{"compound": "Ru", "system": "(101̄0) surface, film 9.3 angstroms in thickness", "method": "GGA-PBEsol", "mean nearest-neighbour distance [Å]": 2.592, "z_max − z_min of the slab's atomic positions [Å]": 7.524, "separation of the closest pair of atoms [Å]": 2.571}
{"compound": "HgMgTe2", "space_group": "R3m", "system": "(11-20) surface, 9.2 Å film", "method": "GGA-PBEsol", "computed energy band gap [eV]": 1.31}
{"compound": "CuCrBr₄", "space_group": "P2/m", "system": "S_{Br} center (next to 1 Cr and 2 Cu), substituted fraction x = 1/16", "method": "rVV10", "near-Fermi-level density of states (DOS, window half-width ≈ 0.4 eV) [states/eV per atom]": 0.459, "spin polarization P close to the Fermi level [%]": 65.99, "net μ_spin per cell [Bohr magnetons]": 11, "maximum site-projected spin moment [Bohr magnetons]": 2.835}
{"compound": "BaZnF₄", "space_group": "Cmc2₁", "system": "(010) surface, film 21.8 angstroms in thickness", "method": "SevenNet-0 (machine-learned potential)", "γ_surf [J/m^2]": 0.29}
{"compound": "SnSiGe₂", "space_group": "P3m1", "system": "neutral Ge_{Sn} center (next to 1 Ge and 3 Si), 32-site supercell", "method": "HSE", "remark": "doubtful: the step to a band edge, which was taken from another method's bands, may not hold here", "computed energy of the lowest unoccupied state relative to the highest occupied state [eV]": 0.000}
{"compound": "Zn3S2Se", "space_group": "Imm2", "system": "(100) surface, 9.6 Å film", "method": "PBEsol+U", "EA [eV]": 3.63}
{"compound": "SrZn₂N₂", "space_group": "P3̄m1", "system": "(112̄0) surface, film 3.6 angstroms in thickness", "method": "r²SCAN", "mean nearest-neighbour distance [Å]": 2.048, "z_max − z_min of the slab's atomic positions [Å]": 2.057, "separation of the closest pair of atoms [Å]": 1.920}
{"compound": "RuIr₆", "space_group": "C2/m", "system": "neutral V_{Ir} center (next to 9 Ir and 3 Ru), 28-site supercell", "method": "PW91", "near-Fermi-level density of states (DOS, window half-width ≈ 0.4 eV) [states/eV per atom]": 0.962}
{"compound": "Nb2WMo", "space_group": "Pmm2", "system": "Pb substituting for Nb (site 2 of 4), 25% Pb", "method": "GGA-PBEsol", "near-Fermi-level density of states (DOS, window half-width ≈ 0.4 eV) [states/eV per atom]": 0.658}
{"compound": "WMoTe₄", "space_group": "C2/m", "system": "two-dimensional crystal, 2L", "method": "GGA-PBE", "ionization potential [eV]": 4.66}
{"compound": "TaWS4", "space_group": "Cm", "method": "PBE+D3(BJ)", "average interlayer spacing [Å]": 5.918}
{"compound": "Ge₃Si₃N₈", "space_group": "R3̄m", "system": "neutral V_{N} center (next to 3 Ge and 1 Si), 28-site supercell", "method": "GGA-PBE", "average displacement of first-nearest-neighbor atoms away from the defect site [Å]": 0.003, "maximum atomic displacement in the host lattice [Å]": 0.030}
{"compound": "PbCdTe₂", "space_group": "R3̄m", "system": "neutral Pb_{Te} center, 28-site supercell", "method": "LDA", "near-Fermi-level density of states (DOS, window half-width ≈ 0.4 eV) [states/eV per atom]": 0.256}
{"compound": "GaAlNAs", "space_group": "P3m1", "method": "r2SCAN+rVV10", "near-Fermi-level density of states (DOS, window half-width ≈ 0.4 eV) [states/eV per atom]": 0.114}
{"compound": "akimotoite (MgSiO₃)", "expt.": "MgSiO3 (enstatite, Pbca): band gap = 8.8 eV (300 K, normal-incidence specular reflectance)", "method": "GW (G0W0 from PBE)", "computed energy band gap [eV]": 8.82}
{"compound": "orthorhombic NiGe", "space_group": "Pnma", "system": "(100) surface, film 10.5 angstroms in thickness", "method": "GGA-PBE", "WF [eV]": 4.59}
{"compound": "SnCuO₂", "space_group": "P4mm", "system": "two-dimensional crystal, 3L", "method": "PBE+D3(BJ)", "cleavage energy Ecl [J/m^2]": 0.39}
{"compound": "Hf₄CN₃", "space_group": "Cmmm", "method": "LDA", "near-Fermi-level density of states (DOS, window half-width ≈ 0.4 eV) [states/eV per atom]": 0.258}
{"compound": "ZnO", "system": "(101̄0) surface, film 11.4 angstroms in thickness", "expt.": "ionisation energy = 8 eV ((10-10) face)", "method": "PBE+D4", "ionization potential [eV]": 5.90}
{"compound": "CuCoTiO₄", "space_group": "Imma", "system": "neutral V_{O} center (next to 2 Co, 1 Cu and 1 Ti), 28-site supercell, all Δμ = 0 relative to the elemental phases", "method": "GGA-PBEsol", "formation enthalpy [eV]": 3.72}
{"compound": "GeSe", "system": "two-dimensional crystal", "method": "GGA-PBEsol", "EA [eV]": 3.50}
{"compound": "TlGa₃Ge₄Te₄", "space_group": "P1", "system": "Pb_{Ga} center (site 2 of 3), substituted fraction x = 1/6", "method": "r2SCAN+D3(BJ)", "computed energy of the lowest unoccupied state relative to the highest occupied state [eV]": 0.000}
{"compound": "Sn6Ge3Si5", "space_group": "P1", "method": "r²SCAN", "near-Fermi-level density of states (DOS, window half-width ≈ 0.4 eV) [states/eV per atom]": 0.072}
{"compound": "InGa₂P₃", "space_group": "P3m1", "system": "neutral V_{P} center (next to 1 Ga and 3 In), 24-site supercell, all Δμ = 0 relative to the elemental phases", "method": "GGA-PBEsol", "remark": "doubtful", "formation enthalpy [eV]": 2.04}